Computed values

| Formula | Symmetry | System | Theory | Remark | Result | experimental value |
|---|---|---|---|---|---|---|
| Ta2N3 | Ia-3, No. 206 | (1 1 0)-oriented surface | r²SCAN | - | E_surf 1.25 J/m² | - |
| ScBr | R-3m, No. 166 | ISPIN = 1 | r²SCAN+D4 | - | heat of formation -1.27 eV/atom | - |
| Sr3Zn2Bi4 | C2/m, No. 12 | - | r²SCAN+rVV10 | - | bulk modulus B 37 GPa | - |
| Y6Rh2C | P2_1/c, No. 14 | - | r²SCAN | - | G-modulus 27 GPa; Young's modulus 70 GPa | - |
| Ti4SiN2 | Cmcm, No. 63 | - | r²SCAN | - | heat of formation -1.44 eV/atom | - |
| Rb2Bi4Se7 | P21/m | neutral Se vacancy, Se-rich | r²SCAN+rVV10 | - | formation energy E_f 1.91 eV | - |
| NdIr2 | Fd-3m, No. 227 | (3 1 1)-oriented surface | PBEsol | - | E_surf 2.07 J/m² | - |
| Tl2HgBr8 | C2/m | - | r²SCAN+rVV10 | - | heat of formation -0.55 eV/atom | - |
| Ge3N4 | P31c | (0001) surface | band alignment (HSE06, as a correction to r²SCAN+rVV10) | about 0.3 eV more on a face of like energy | lower of the electron and hole barrier heights from silicon calculated with HSE06 0.69 eV; HSE06 conduction band offset at the most stable surface relative to Si 0.69 eV | - |
| GaAl7O12 | R-3, No. 148 | interstitial Cr | the study of a defect (r²SCAN, against HSE06's band edges) | - | E_form (mid-gap Fermi level, growth conditions favoring the defect) 5.18 eV; interstitial E_f at E_F = E_g/2 (elemental chemical potential) 4.13 eV | - |
| BiGaTeO6 | P-31c | (0001) surface | r²SCAN+rVV10 | - | valence band maximum below the vacuum level 5.45 eV | - |
| SrGa4 | I4/mmm, No. 139 | (1 1 2)-oriented surface | RPBE | on (112), N next to Sr, H to Ga and Sr | dissociative adsorption barrier of gas-phase NH3 (RPBE) 1.16 eV; ΔE‡(NH3* dissociation, RPBE) 1.69 eV; RPBE transition-state energy for NH3 dissociation 1.156 eV | - |
| MgIr6Al5 | Immm, No. 71 | - | r²SCAN | - | magnetic moment per atom 0.00 Bohr magnetons per atom | - |
| MgZnSi2Sb4 | I-4 | - | r²SCAN | - | V/N 28.8 Å3/atom | - |
| SrGaSn | P6_3/mmc, No. 194 | (10-12)-oriented surface | r²SCAN+rVV10 | - | work function φ 3.71 eV | - |
| SrCa15Bi32O64 | C2/m, No. 12 | - | r²SCAN+rVV10 | - | magnetic moment per atom 0.00 Bohr magnetons per atom | - |
| CeRuSn | C2/m, No. 12 | - | r²SCAN+rVV10 | - | V/N 22.5 Å3/atom | - |
| Y2Ir2Si | C2/c | interstitial Cl | r²SCAN | - | binding energy of a single interstitial Cl atom -0.14 eV; relaxation volume of one Cl interstitial 20.7 Å3; difference in total cell magnetic moment (with minus without one interstitial Cl atom) 0.00 μ_B | - |
| Sc3Ir2Ge3 | Cmcm, No. 63 | - | r²SCAN | - | crystallographic density D_x 8.63 g/cm³; formation energy ΔE_cp relative to the most competing phases 36 meV/atom; cohesive energy 5.71 eV/atom; N(E_F) 0.36 per eV per atom | - |
| Ba2Ta2O7 | Cmcm | (010) surface | band alignment in G0W0 (on r²SCAN's bands) | - | G0W0 ionization potential 8.49 eV; one-shot GW electron affinity at the most stable facet 3.56 eV | - |
| Sc5Sb4S | I4/mmm | (112) surface | r²SCAN | - | work function φ 4.10 eV | - |
| Hf5CuSb3 | P6_3/mcm, No. 193 | - | r²SCAN+rVV10 | - | V/N 19.8 Å3/atom | - |
| Nb2W5 | R-3m, No. 166 | - | r²SCAN | - | magnetic moment per atom 0.00 Bohr magnetons per atom | - |
| Ti4CN | R-3m, No. 166 | - | r²SCAN | - | heat of formation -1.04 eV/atom | - |
| Cu2GaAlS4 | I-4, No. 82 | interstitial Fe | r²SCAN, against HSE06's band edges | - | donor ionization energy 1.04 eV; ionization energy of the deepest defect level, measured from the nearer band edge 1.04 eV | - |
| Pd2MnIn | Fm-3m | (110) surface | r²SCAN | - | work function φ 4.43 eV | - |
| Ca16CeZr15O48 | P-1, No. 2 | - | r²SCAN0 | - | heat of formation -3.63 eV/atom | - |
| CuGa2O4 | I4_1/amd, No. 141 | - | r²SCAN+rVV10 | - | heat of formation -1.70 eV/atom | CuGa2O4 (Fd-3m): formation enthalpy -1228 kJ/mol (298 K) |
| LaHfSbO6 | P312, No. 149 | - | HSE06 | - | heat of formation -2.80 eV/atom | - |
| RbYBr4 | C2/c, No. 15 | (3 3 -1)-oriented surface | r²SCAN+rVV10 | - | E_surf 0.17 J/m² | - |
| Cu2ZrSe3 | C2/m, No. 12 | - | r²SCAN | - | donor level depth E_C − E_D (hydrogenic model) 72.3 meV; orbit radius of a donor electron in the hydrogenic model 6.7 Å; static dielectric constant for point-charge screening 15.1 | - |
| chalcopyrite ZnSiAs2 | - | - | evGW0 | - | calculated VBM–CBM gap 1.98 eV | band gap 1.7 eV |